Calculations on CdCr₂YO₆ (Pm) with DFT-r2SCAN yield a magnetic moment of 0.5 μB per atom. With LAK, we obtain for lithium ferrophosphate (Fdd2) (ferromagnetic) a magnetic moment of 0.6 μB per atom. Measurements on LiFePO4 (orthorhombic olivine, Pnma) find a saturation moment per atom of 0.6286 μB (single crystal, in a saturating field, 5 K, pulsed-field magnetization). Calculations on VCdO₃ (P4mm) (using the PbVO₃ cell parameters) with SCAN yield a magnetic moment of 0.2 μB per atom. In the lab, VCdO3 (Pnma) shows a net moment of 0.2 μB/atom (roughly, at 2 K, by SQUID magnetometry, on a polycrystal). With optB88-vdW, we obtain for PdCo₃ (C2/m) (+1.5% (001) biaxial strain) a magnetic moment of 1.3 μB per atom. Calculations on VSeTe (P3̄m1) (P3̄m1 chemical order, 10% hetero-pairs) with PBE+D3(BJ) yield a magnetic moment of 0.3 μB per atom. Calculations on AlTiO₃ (R3c) with DFT (LDA) yield a magnetic moment of 0.2 μB per atom. Calculations on L12 Pd₃Mn with DFT-PBEsol yield a magnetic moment of 1.1 μB per atom. With vdW-DF2, we obtain for L11 CuNi a magnetic moment of 0.1 μB per atom. With DFT-r2SCAN, we obtain for Bi2Ni4O9 (P21) a magnetic moment of 0.0 μB per atom. With DFT-PBEsol, we obtain for MoWO₅ (C2/m) (C2/m chemical order, 86% hetero-pairs) a magnetic moment of 0.1 μB per atom. With DFT-PBEsol, we obtain for VMoNb₂O₈ (Pm) (uniaxial strain ∥ [100]: +2%) a magnetic moment of 0.1 μB per atom. Calculations on NiPdPtFe (Pmmm) (uniaxial strain ∥ [001]: -2%) with DFT-PBE yield a magnetic moment of 1.2 μB per atom. Calculations on MnNaP (P4/nmm) with revPBE yield a magnetic moment of 0.4 μB per atom. Calculations on NiCoHfSi₂ (I4̄m2) (-0.75% (100) biaxial strain) with DFT (LDA) yield a magnetic moment of 0.0 μB per atom. With LAK, we obtain for FeMnTa₂ (P4/mmm) a magnetic moment of 0.2 μB per atom. Calculations on a free-standing 2D crystal of Cr₂I₂ClBr₃ (both in-plane lattice constants changed by -0.5%) with PBEsol+U yield a magnetic moment of 0.8 μB per atom. Calculations on FeZn2As2O8 (P21/c) with DFT-r2SCAN yield a magnetic moment of 0.0 μB per atom. With LAK, we obtain for CoFeSr₂O₆ (P4/mmm) a magnetic moment of 0.6 μB per atom. Experiment gives SrFe0.5Co0.5O3 (alloy, Pm-3m) a saturation moment per atom of 0.604 μB. Calculations on calcium iridate (Cmcm) with DFT-PBE yield a magnetic moment of 0.0 μB per atom. As measured, it has a saturation moment per atom of 0.008 μB (polycrystal, 5 K, SQUID magnetometry). Calculations on ferberite (FeWO4) (P2/c) (+0.75% shear strain between [100] and [010]) with DFT-PBEsol yield a magnetic moment of 0.7 μB per atom. Calculations on AgCrMo2O8 (C2/c) with PBE+U yield a magnetic moment of 0.0 μB per atom. Calculations on VTi₂WO₈ (C222) with DFT-PBEsol yield a magnetic moment of 0.2 μB per atom. Calculations on a free-standing 2D crystal of GeCrTe₃ (both in-plane lattice constants changed by +4%) with revPBE yield a magnetic moment of 0.6 μB per atom. Calculations on L12 Ni3Fe (Pm-3m) with DFT-r2SCAN yield a magnetic moment of 1.3 μB per atom. Measurements on Ni3Fe (Pm-3m) find a saturation moment per atom of 1.183 μB (magnetic induction). With RPBE, we obtain for tetragonal Ba-122 a magnetic moment of 0.0 μB per atom. Calculations on NiPdCo (P3m1) ((112̄0) plane strained biaxially by -3%, remaining dimensions unchanged) with DFT-PBE yield a magnetic moment of 0.9 μB per atom. With r2SCAN+rVV10, we obtain for BFN (P4/mmm) (-2% (110) biaxial strain) (remark: not the ground state) a magnetic moment of 0.5 μB per atom. With DFT-PBE, we obtain for Cr₃Se₄ (C2/m) a magnetic moment of 1.4 μB per atom. Calculations on NiCoSi (F4̄3m) (using the PtNiSi cell parameters) with WC yield a magnetic moment of 0.7 μB per atom. Calculations on NiMnCoFe (Pmmm) (uniaxial strain ∥ [100]: +1%) with revTPSS yield a magnetic moment of 1.2 μB per atom. Measurements on unstrained NiMnCoFe (fcc, Fm-3m) find a saturation moment per atom of 0.19 μB (as-cast, not at 0 K). With DFT-PBE, we obtain for ferrous oxide (P4₂/mmc) (remark: not the ground state) a magnetic moment of 1.1 μB per atom. With DFT-r2SCAN, we obtain for Fe₁₁KO₁₇ (R3m) a magnetic moment of 0.2 μB per atom.